First-principles data

Within TPSS, spinel MnRh2O4 is found to have a maximum local spin moment of 4.238 μB.
Within r2SCAN, VS2 (space group Pa-3) is found to have a maximum local spin moment of 2.243 μB.
monoclinic K3Mn6O13 (space group C2/m, No. 12) was studied in PBE+U, where its maximum local spin moment equals 3.460 μB.
Within PBE, wurtzite-stannite Cu2MnGeS4 is found to have a maximum local spin moment of 4.151 μB. Experiment gives it an ordered moment of 4.3 μB (for Mn, neutron diffraction).
tetragonal KCrF3 (potassium chromium trifluoride) (space group I4/mcm, No. 140) was studied in vdW-DF-C09, where its maximum local spin moment equals 3.672 μB. Experimentally, KCrF3 (C2/m) has an ordered moment of 3.34 μB (for Cr, at 10 K, by neutron diffraction, on a polycrystal).
tetragonal KCoF3 (potassium cobalt fluoride) (space group P4/mmm, No. 123) (-3% uniaxial strain along [100]) was studied in HSEsol, where its maximum local spin moment equals 2.766 μB. When unstrained KCoF3 (P4/mmm) is measured, the ordered moment is 3.33 μB (powder, for Co, neutron diffraction).
orthorhombic GdRu2B2 (space group Fddd, No. 70) was studied in PBE+U, where its maximum local spin moment equals 6.900 μB.
tetragonal Pb2TiNbO6 (space group P4/mmm, No. 123) was studied in PW91 (remark: doubtful), where its maximum local spin moment equals 0.000 μB.
Within r2SCAN, Mn4O3S3 (space group R32) (+1.5% biaxial strain in the (0001) plane) is found to have a maximum local spin moment of 4.309 μB.
olivine lithium cobalt phosphate (+3% uniaxial strain along [010]) was studied in PBE, where its maximum local spin moment equals 2.485 μB, its energy difference ΔE with respect to the unstrained lattice equals 2.771 meV per atom and its uniaxial stress (tension positive) equals 2.963 GPa. Experimentally, unstrained LiCoPO4 (olivine, Pnma) has an ordered moment of 3.35 μB (for Co).
cubic Ba4V7O16 (space group I-43m, No. 217) was studied in PBE+U, where its maximum local spin moment equals 1.770 μB.
monoclinic Co3SnP4O16 (space group Pm, No. 6) was studied in r2SCAN, where its maximum local spin moment equals 3.060 μB.
orthorhombic RuCoNi2Al5 (space group Pmm2, No. 25) (at 8 GPa) was studied in PBEsol (remark: doubtful), where its maximum local spin moment equals 0.759 μB.
rhombohedral Mg4Ni3Ge (space group R32, No. 155) was studied in PBE, where its maximum local spin moment equals 0.000 μB.
orthorhombic CoVNb2O8 (space group Cmm2, No. 35) was studied in PBE+U, where its maximum local spin moment equals 2.700 μB.
Within r2SCAN, rhombohedral PbCu3Cr4O12 (space group R-3, No. 148) is found to have a maximum local spin moment of 2.620 μB.
Within PBE, rhombohedral Fe3BiO8 (space group R-3m, No. 166) is found to have a maximum local spin moment of 1.549 μB.
cubic Sr2NiWO6 (space group Fm-3m) (at 2 GPa) was studied in r2SCAN, where its maximum local spin moment equals 1.689 μB. Measurements on Sr2NiWO6 (I4/m) find an ordered moment of 1.9 μB (for Ni, give or take 0.2, at 1.5 K, by neutron diffraction, on a powder).
Within revPBE, CuRh2O4 (space group Fd-3m) (+0.5% biaxial strain in the (001) plane) is found to have a maximum local spin moment of 0.001 μB. In experiments on unstrained CuRh2O4 (tetragonally distorted spinel, I41/amd), the ordered moment is 0.56 μB (powder, for Cu, 4 K, neutron scattering).
rhombohedral Bi2FeAlO6 (space group R-3, No. 148) (+2% biaxial strain in the (0001) plane, other dimensions held) was studied in PBEsol, where its maximum local spin moment equals 3.939 μB.
rhombohedral K4MnPtF12 (space group R-3m, No. 166) was studied in PBE+U, where its maximum local spin moment equals 2.557 μB.
Within r2SCAN, rhombohedral gadolinium oxyfluoride is found to have a maximum local spin moment of 6.751 μB.
cubic La2FeAlO6 (space group Fm-3m, No. 225) (at 5 GPa) was studied in HSE06, where its maximum local spin moment equals 2.881 μB.
Within LDA, a sheet of GdLaBr6 is found to have a maximum local spin moment of 6.904 μB.